crystal & space group & system & method & remark & result & experiment \\
\hline
Li4H8O4IBr2Cl & Pm & - & DFT (r2SCAN) & doubtful: it includes the strain energy of another functional's geometry & ΔH_f -1.38 eV atom⁻¹ & - \\
Bi₂Sb₂SeTe₅ & #12 & two-dimensional structure, 3 layers thick & r²SCAN+D3(BJ) & - & energy of cleavage 0.30 J m-2 & - \\
Si₄TiV & #22 & (110)-oriented surface, 6.1 Å thick film & DFT (PBE) & - & workfunction 4.22 eV & - \\
epsilon-Au₃In & - & - & DFT (PBEsol) & - & V/N 17.9 Å3/atom & volume = 17.98 Å³/atom (diffraction) \\
CoNi₃Si₈ & #221 & neutral antisite cobalt on the silicon sublattice, 24-atom simulation cell, with respect to the elemental phases & MACE-MPA-0 (machine-learned potential) & - & defect formation enthalpy ΔH_f 0.26 eV & - \\
SnPtS2Se2 & P3m1 & P substituting for Se (site 1 of 2), 1 in 8 & rev-vdW-DF2 & - & substitutional energy 1.46 eV & - \\
ZrOS & P213 & (001) surface, 8.5 Å film & RPBE & - & computed band gap 1.98 eV & - \\
Cu₅Ni & #123 & (110)-oriented surface, 5.3 Å thick film & DFT (PBE) & doubtful & mean density of states in a window of roughly ±0.2 eV centred on E_F 0.565 states/eV per atom & - \\
TiNbC & P3m1 & (11-20) surface, 7.7 Å film & SevenNet-l3i5 (machine-learned potential) & - & surface formation energy 2.45 J m-2 & - \\
CdMg3O4 & P-4m2 & Cu substituting for Mg (site 2 of 2), 1 in 12 & DFT (PBEsol) & - & total magnetic moment per cell 0.999 μB; highest spin magnetic moment among all atomic sites 0.576 μB & - \\
GeSe₂Sn & #31 & - & DFT (LDA) & - & bulk modulus B_0 39 GPa & - \\
C₂GeSi₂Sn & #119 & - & DFT (r2SCAN) & - & ΔH_f 0.42 eV atom⁻¹ & - \\